| Compound | Space group | Case | Functional | Remark | ω_max(Γ) [1/cm] | lab value |
|---|---|---|---|---|---|---|
| 2H-GeSi | - | (0001) biaxial strain, ε∥ = +3.6%, ε⊥ = 0 | GFN1-xTB (tight binding) | without LO-TO splitting | 296 | Si0.5Ge0.5 (diamond-type random alloy, Fd-3m): highest zone-centre phonon = 490 cm⁻¹ (film, 300 K, Raman scattering) |
| LuYO3 (lutetium yttrium oxide) | P3m1 | keeping the LaYO3 lattice | DFT (PBEsol) | without LO-TO splitting | 470 | - |
| intermetallic Cd2Zn | I4/mmm | - | DFT (PBE) | without LO-TO splitting | 166 | - |
| IPPt8 | P-4 | - | PET-OMat-S (machine-learned potential) | doubtful: it relaxed to a cell whose proportions differ from the given one's by over 8%; without LO-TO splitting | 302 | - |